{"formula": "ZrMgN₂", "sg": "R-3m", "case": "-2% (0001) biaxial strain", "xc": "PET-OMat-S (machine-learned potential)", "V/N [Å^3/atom]": 11.3}
{"formula": "Cd₂Mg₂SeS₃", "sg": "P1", "xc": "r²SCAN", "V/N [Å^3/atom]": 23.9}
{"formula": "Ru₂Mg₂P", "sg": "P4/mbm", "xc": "GGA-PBEsol", "V/N [Å^3/atom]": 15.5}
{"formula": "Mg₆GeO₈", "sg": "Fm-3m", "case": "-1.5% (001) biaxial strain", "xc": "GGA-PBEsol", "V/N [Å^3/atom]": 9.7}
{"formula": "MgHg3ZnS5", "sg": "R3m", "xc": "MACE-MPA-0 (machine-learned potential)", "V/N [Å^3/atom]": 24.9}
{"formula": "tantalum metal", "sg": "Im-3m", "case": "uniaxial strain ε = -1.2% along [111]", "xc": "MS-PBEl", "V/N [Å^3/atom]": 17.7, "lab value": "unstrained Ta (Im-3m): volume 18.01 Å³/atom (diffraction)"}
{"formula": "NbTiP₂", "sg": "P-3m1", "xc": "SOGGA", "V/N [Å^3/atom]": 15.1}
{"formula": "WVCN", "sg": "P3m1", "case": "uniaxial strain ε = +1.6% along [11-20]", "xc": "PET-OMat-S (machine-learned potential)", "V/N [Å^3/atom]": 9.9}
{"formula": "Ga₃Rh₂Pd", "sg": "P4/mmm", "xc": "HSE", "V/N [Å^3/atom]": 13.9}
{"formula": "In₂SrBaO₆", "sg": "Fm-3m", "xc": "MACE-MPA-0 (machine-learned potential)", "V/N [Å^3/atom]": 15.4}
{"formula": "Ni₆YP₄", "sg": "P-6m2", "xc": "GGA-PBEsol", "V/N [Å^3/atom]": 12.0}
{"formula": "Ga₂CuPd₄Sc", "sg": "P4/mmm", "xc": "OFR2", "V/N [Å^3/atom]": 14.6}
{"formula": "Al₃Fe₄", "sg": "I4/mmm", "case": "uniaxial strain ε = +1.5% along [001]", "xc": "GGA-PBEsol", "V/N [Å^3/atom]": 12.2}
{"formula": "chalcopyrite lithium indium selenide", "sg": "I-42d", "xc": "r2SCAN+D4", "V/N [Å^3/atom]": 26.0}
{"formula": "Co4Al3Ge", "sg": "P4/mmm", "xc": "PET-OMat-S (machine-learned potential)", "V/N [Å^3/atom]": 11.8}
{"formula": "Cu₂BaGeSe₄", "sg": "I222", "case": "+1.5% (001) biaxial strain", "xc": "rev-vdW-DF2", "V/N [Å^3/atom]": 26.9}
{"formula": "Al₄GaInN₆", "sg": "Cm", "xc": "r²SCAN", "V/N [Å^3/atom]": 11.3}
{"formula": "In₄Pd₃Ni", "sg": "Im-3m", "xc": "GGA-PBEsol", "V/N [Å^3/atom]": 16.7}
{"formula": "YLaSiSe", "sg": "R3m", "xc": "PET-MAD-S 1.6 (machine-learned potential)", "V/N [Å^3/atom]": 27.5}
{"formula": "Pt₂Co", "sg": "Immm", "xc": "r2SCAN+rVV10", "V/N [Å^3/atom]": 13.9}
{"formula": "GaTiIr₂", "sg": "Fm-3m", "xc": "HSEsol", "V/N [Å^3/atom]": 14.0}
{"formula": "Ra₂NaO₆Br", "sg": "Fm-3m", "xc": "r²SCAN", "V/N [Å^3/atom]": 14.6}
{"formula": "hexagonal cadmium selenide", "case": "-1% (11-20) biaxial strain", "xc": "r²SCAN", "V/N [Å^3/atom]": 28.7, "lab value": "unstrained CdSe (P63mc): volume 28.05 Å³/atom (diffraction)"}
{"formula": "Br₃F", "sg": "Cmc2₁", "xc": "SCAN+rVV10", "V/N [Å^3/atom]": 26.6}